DFT results

We ran HSE06+D3 on 4H-gallium monoselenide (-1.2% uniaxial strain along [1-100]) and found that its lattice constant a is 3.729 Å, its lattice constant c is 32.80 Å, its density is 4.965 g/cm³, its mean distance to the nearest neighbour is 2.447 Å, its shortest distance from Se to its first shell of neighbours is 2.446 Å and its longest distance from Se to its first shell of neighbours is 2.455 Å. Experimentally, unstrained GaSe (4-layer polytype, P63mc) has a = 3.755, c = 31.99 Å (crystal structure determination). Experimentally, unstrained GaSe (hexagonal) has a density of 5.03 g/cm³ (300 K). We ran HSE06 on MnCo (P4/mmm) (remark: not the ground state; doubtful) and found that its net moment is 0.8 μB per atom. When Gd3S2F4 (I4/mmm) (+3% uniaxial strain along [001]) is calculated with PBEsol, the volume is 16 Å³ per atom. We ran r2SCAN50 on C11H7N (P21) (+2.25% biaxial strain in the (001) plane, other dimensions held) and found that its calculated band gap is 5.8 eV.